At the PBEsol level, Mg3ScGaO6 [R3m] (+2.25% shear strain between [1-100] and [0001]) shows a mean electron effective mass of 0.47 electron masses.
At the r²SCAN level, HfSnSi2O8 [I-4m2] shows a mean electron effective mass of 0.45 electron masses.
At the PBE level, BaSrCd4As4 [P-3m1] (at 2 GPa) (remark: doubtful: the gap is so narrow that the bands may be inverted) shows a hole mass (harmonic mean over directions) of 0.070 m_e.
At the revPBE level, Ga3AsSb2 [Imm2] shows a calculated band gap of 0.0 eV.
At the PBEsol level, FePd [Pm-3m] (remark: not the ground state; without LO-TO splitting) shows a highest zone-center phonon frequency of 185 cm⁻¹.
As measured, HfN (Fm-3m) has a volume of 11.53 Å³/atom (diffraction). According to revPBE, HfN [P63mc] has a volume of 15 Å³ per atom.
According to r²SCAN, an atomically thin sheet of Zr2HfSnTe8 has a work function of 5.3 eV.
At the BLYP level, an atomically thin sheet of Zr2VSe6 shows a density of states within about 0.2 eV of the Fermi level of 0.563 states/eV per atom, a spin polarisation near the Fermi level of 85.14 % and a largest spin moment on one atom of 1.203 μB.
According to r²SCAN, Li3Mn2F7 [C2/c] has a net magnetic moment of 0.0 μB per atom.
At the SevenNet-0+D3(BJ) (machine-learned potential) level, SnMgO2 [Cm] shows a formation energy of -1.9 eV per atom.
According to SevenNet-l3i5 (machine-learned potential), Ag2HgSiO4 [Pc] has a lowest optical phonon at the zone centre (negative if imaginary) of 26.50 cm⁻¹.
At the LAK level, RbMg4LaAs4 [P2/m] shows a mean electron effective mass of 0.48 electron masses.
At the PET-OMAD-S (machine-learned potential) level, ZrPtSi2 [Pmc21] (+2% uniaxial strain along [010]) shows an energy relative to the unstrained cell of 3.697 meV/atom and a uniaxial stress, positive in tension of 3.665 GPa.
At the CHGNet 0.3.0 (machine-learned potential) level, Nd2FeO4 [I4/mmm] shows a volume of 14 Å³ per atom.
According to PBEsol, PbZnSSe [P3m1] (uniaxial strain ε = -3% along [0001]) (remark: doubtful: the gap is so narrow that the bands may be crossed or inverted) has a calculated smallest direct gap of 0.365 eV.
At the PBE level, CrPC [R-3m] shows a density of states within about 0.2 eV of the Fermi level of 0.673 states/eV per atom.